Compound & Space group & System & observed & Theory & Remark & Work function Φ [eV] \\
\hline
Au & Fm-3m & (111) surface, 11.8 Å film & work function = 5.31 eV ((111) face) & DFT (PBEsol) & doubtful & 5.2 \\